| formula | space group | case | functional | result | measured |
|---|---|---|---|---|---|
| tetragonal HfSSi | P4/nmm, No. 129 | - | RPBE | computed band gap 0.0 eV | band gap 0 eV (PbFCl-type tetragonal, metallic, no gap) |
| hexagonal AcCl3 (actinium chloride) | P6_3/m, No. 176 | in the unit cell of AcBr3 | r2SCAN meta-GGA | static dielectric constant 11 | - |